Crystal & Space group & Case & Method & Remark & Result & observed \\
\hline
Sn5S7Se3 & Cm & - & vdW-DF-cx & - & calculated bandgap 0.70 eV & Sn5S7Se3 (alloy, P-3m1): band gap 1.8 eV (indirect absorption edge at 5-300 K) \\
Sn$_{3}$SSe$_{5}$ & P3m1 & Cl at the S position (ClS), 1 in 4 & PBE+D3(BJ) & - & lattice parameter along the a axis 3.818 Å; length of lattice vector c 18.08 Å; average of the 3 shortest interatomic distances from the doping site 2.804 Å; relative change in volume per atom 0.604 % & - \\
Si$_{5}$C & I-4m2 & neutral C-site vacancy (VC), 54-atom cell, Si-rich & r2SCAN & doubtful: the reference from which the result counts may be unsound & E$_{form}$ 2.35 eV & - \\
Sc2AlN3 & C2/m & - & MACE-MPA-0 (machine-learned potential) & - & E$_{form}$ -1.63 eV/atom & - \\